Computed values

hexagonal LaCl$_{3}$, -4.5% (0001) biaxial strain, out-of-plane dimension fixed by DFT (PBEsol) → computed energy band gap 4.06 eV [experiment: unstrained LaCl3 (P63/m): band gap = 7.0 eV]